r2SCAN meta-GGA gives a substitutional Ga impurity at the Sn site (site 2 of 3) in ordered Sn0.1875Si0.8125 (space group Pm) (1 out of 6) a lattice parameter a of 6.914 Å, a b-axis lattice constant of 3.916 Å, a cell parameter along the c axis of 13.11 Å, an average distance from the dopant site to its 4 nearest neighbors of 2.430 Å and a volumetric strain based on volume per atom of -1.694 %.
r²SCAN+D3(BJ) predicts that F substituting for O (next to 1 Cd and 3 Sn) in CdSn2ZnO4 (space group Pm) (1 in 16) has a lattice parameter a of 4.761 Å, a b-axis lattice constant of 3.271 Å, a cell parameter along the c axis of 7.799 Å, an average distance from the dopant site to its 4 nearest neighbors of 2.429 Å and a volumetric strain based on volume per atom of 0.304 %.
DFT (PBEsol) gives PrRuSi (space group P4/nmm) a lattice parameter a of 4.164 Å and a cell parameter along the c axis of 6.709 Å. In experiments on it, a = 4.192, c = 6.88 Å (diffraction).
r2SCAN meta-GGA predicts that Fe substituting for In (next to 2 N and 2 P) in In3NP2 (space group I-4m2) (1 in 15) has a lattice parameter a of 3.951 Å, a cell parameter along the c axis of 16.53 Å, an average distance from the dopant site to its 4 nearest neighbors of 2.198 Å and a volumetric strain based on volume per atom of -1.960 %.
r2SCAN meta-GGA predicts that a substitutional Cl impurity at the F site (site 1 of 4) in MgAu2F8 (space group P2_1/c) (1 out of 32) has a lattice parameter a of 5.534 Å, a b-axis lattice constant of 5.571 Å, a cell parameter along the c axis of 10.89 Å, an average distance from the dopant site to its 2 nearest neighbors of 2.378 Å and a volumetric strain based on volume per atom of 3.409 %.
HSE06 hybrid DFT gives BaSiO3 (space group R-3m) a lattice parameter a of 5.536 Å and a cell parameter along the c axis of 19.93 Å.
DFT (PBEsol) gives TiFeP (space group P-62m) a lattice parameter a of 5.902 Å, a cell parameter along the c axis of 3.537 Å, a density of 6.288 g/cc, an average nearest-neighbor distance ⟨d_NN⟩ of 2.346 Å and a minimum atomic pair distance r_min of 2.277 Å.
r2SCAN meta-GGA predicts that Y3Pd2 (space group P4/mbm) has a lattice parameter a of 7.733 Å and a cell parameter along the c axis of 4.031 Å.
r2SCAN meta-GGA gives Zn3Al2Te6 (space group R3) a lattice parameter a of 7.425 Å and a cell parameter along the c axis of 21.00 Å.
r2SCAN meta-GGA predicts that a substitutional Hf impurity at the Nb site in L12 NbRu3 (1 out of 8) has a lattice parameter a of 3.878 Å, an average distance from the dopant site to its 12 nearest neighbors of 2.781 Å and a volumetric strain based on volume per atom of 0.542 %.
r2SCAN meta-GGA predicts that a substitutional Mn impurity at the Ge site in Ti5Ge3 (space group P6_3/mcm) (1 out of 12) has a lattice parameter a of 7.524 Å, a cell parameter along the c axis of 5.208 Å, an average distance from the dopant site to its 11 nearest neighbors of 2.672 Å and a volumetric strain based on volume per atom of -0.525 %.
r2SCAN meta-GGA gives a substitutional Sb impurity at the Nb site in double perovskite Sr2AlNbO6 (1 out of 4) a lattice parameter a of 7.786 Å, an average distance from the dopant site to its 6 nearest neighbors of 1.972 Å and a volumetric strain based on volume per atom of -0.126 %.
r2SCAN meta-GGA gives Al substituting for Ga in SrMgZnGa2 (space group I-4m2) (10% Al) a lattice parameter a of 4.413 Å, a cell parameter along the c axis of 11.31 Å, an average distance from the dopant site to its 5 nearest neighbors of 2.690 Å and a volumetric strain based on volume per atom of 0.631 %.
r2SCAN meta-GGA gives CaTi2O4-type FeCr2O4 a lattice parameter a of 2.872 Å, a b-axis lattice constant of 9.428 Å and a cell parameter along the c axis of 9.791 Å.
r2SCAN meta-GGA gives a substitutional Li impurity at the Zn site (site 3 of 3) in La2CuZn4Ga3 (space group C222) (1 out of 12) a lattice parameter a of 6.117 Å, a b-axis lattice constant of 6.093 Å, a cell parameter along the c axis of 10.34 Å, an average distance from the dopant site to its 5 nearest neighbors of 2.633 Å and a volumetric strain based on volume per atom of 0.524 %.
r2SCAN meta-GGA gives Ba2Ag4SnAs3 (space group P-4m2) a lattice parameter a of 4.595 Å, a cell parameter along the c axis of 11.48 Å, a density of 7.191 g/cc, an average nearest-neighbor distance ⟨d_NN⟩ of 2.849 Å and a mean separation ⟨d⟩ between tin and its 4 closest neighbors of 2.809 Å.